Simulation summary

- Fe3Co2Ni (P2/m): PBE theoretical band gap 0.00 eV
- ThTi₂O₆ (C2/c, monoclinic), neutral Hᵢ, 36-site supercell: PBEsol net spin moment of the cell 1 μB, largest spin moment on one atom 0.182 μB
- Ge5C (P3m1), neutral He interstitial, 24-atom cell: r2SCAN largest shift of a host atom 0.070 Å
- rutile TiO2 (P42/mnm), Cl substituting for O, 1 in 16: PBEsol lattice constant a 4.675 Å, lattice constant c 2.977 Å, mean distance from the doped site to its 3 nearest neighbours 2.370 Å, change in volume per atom 4.708 %
- ZrMoP (P6̄2m, hexagonal): SevenNet-0 (machine-learned potential) volume 16.2 Å³/atom
- MnCoPtNi (Pmm2, orthorhombic): SevenNet-0 (machine-learned potential) formation energy -0.07 eV/atom
- MnP-type PdSi (100) surface, d_slab = 8.4 Å: PBE work function 4.80 eV
- zinc-blende TiC (110) surface, d_slab = 11.7 Å: PBE ionization energy 3.50 eV
- kotoite (Mg₃B₂O₆), neutral Hᵢ, 44-atom supercell, referenced to the pure elements: PBE (remark: doubtful: it includes the strain energy of another functional's geometry) formation energy 3.16 eV
- In₂SbI (P6₃mc, hexagonal), two-dimensional (2D) nanosheet, 2-layer: PBE+D3(BJ) cleavage energy 0.25 J/m2
- SnGeC₂, two-dimensional (2D) nanosheet: PBEsol lattice constant a 3.403 Å, mean distance to the nearest neighbour 1.913 Å, height between the outermost atoms 0.000 Å, mean distance from Ge to its 3 nearest neighbours 1.894 Å, mean distance from Sn to its 3 nearest neighbours 2.031 Å
- SrTiO₃ (P4mm, tetragonal): r2SCAN volume 12.0 Å³/atom; vs lab value: SrTiO3 (Pm-3m): volume 11.91 Å³/atom (diffraction)
- Ta₂PdS₆ (C2/m, monoclinic): PBE density of states within about 0.2 eV of the Fermi level 0.134 states/eV per atom
- HfTi₂Ni₃Sn₃ (Imm2, orthorhombic): r2SCAN+rVV10 (remark: doubtful: it includes the strain energy of another functional's geometry) formation energy -0.62 eV/atom
- α-Zr (P6₃/mmc, hexagonal): PBEsol density of states within about 0.4 eV of the Fermi level 1.092 states/eV per atom
- inverse perovskite Ba₃PbO: r2SCAN theoretical band gap 0.00 eV
- CrGe₂SeS₂ (Immm, orthorhombic): LDA formation energy -0.30 eV/atom
- TiSnS₃Se (P3m1, trigonal), neutral V(S) (site 1 of 3), 24-atom supercell, referenced to the pure elements: MACE-MPA-0+D3(BJ) (machine-learned potential) formation energy 2.40 eV
- MoTi (110) surface (Pm3̄m, cubic), d_slab = 11.1 Å: PET-OMat-S (machine-learned potential) surface energy 1.91 J/m2
- L12 MnPt3 (Pm-3m), (111) surface, 6.7 Å film: LDA surface energy 2.21 J/m2
- WMoS₄ (Pmmn, orthorhombic), two-dimensional (2D) nanosheet, 2-layer: LDA theoretical smallest direct gap 1.682 eV; vs lab value: bulk WMoS4 (alloy, P63/mmc): smallest direct gap 1.85 eV (photoluminescence)
- Na₅Cl₃Br₂ (C2/m, monoclinic): PBEsol volume 23.7 Å³/atom
- cuprite Cu₂O: PBEsol volume 12.5 Å³/atom; vs lab value: volume 12.97 Å³/atom (diffraction)
- MgBe₂As₂ (P3̄m1, trigonal): HSE06@PBE theoretical smallest direct gap 3.149 eV
- In₃AlN₄ (R3m, rhombohedral), C(N) (site 1 of 4), substituted fraction x = 1/16: PBEsol lattice constant a 3.406 Å, lattice constant c 33.91 Å, mean distance from the doped site to its 4 nearest neighbours 2.143 Å, change in volume per atom 0.390 %
- ZrTiSi₄ (F222, orthorhombic), neutral Cᵢ, 36-atom supercell, referenced to the pure elements: r2SCAN formation energy 1.69 eV
- Hf₂TiN₃ (Immm, orthorhombic): PBEsol formation energy -1.96 eV/atom
- La4AgAuCu2Se8 (P2): PBEsol density 7.195 g/cm³, mean distance to the nearest neighbour 2.594 Å, lattice constant a 7.576 Å, lattice constant b 6.426 Å, lattice constant c 7.676 Å, β of the conventional cell 90.22 °
- MnGe (001) surface (P2₁3, cubic), d_slab = 9.2 Å: LDA density of states within about 0.2 eV of the Fermi level 0.694 states/eV per atom, spin polarisation near the Fermi level -17.91 %, largest spin moment on one atom 2.498 μB
- B2 LiHg (110) surface, d_slab = 11.5 Å: WC (remark: doubtful: it includes the strain energy of another functional's geometry) surface energy 0.66 J/m2
- GeSi2N4 (P21/m), (001) surface, 13.6 Å film: PBE mean distance to the nearest neighbour 1.743 Å, distance between the film's outermost nuclei 11.57 Å, shortest distance between two atoms 1.681 Å
- Sn₂SSe₃ (Pm, monoclinic), two-dimensional (2D) nanosheet, 2-layer: PBE+D3(BJ) mean distance to the nearest neighbour 2.662 Å, height between the outermost atoms 9.201 Å, mean spacing of the layers 5.982 Å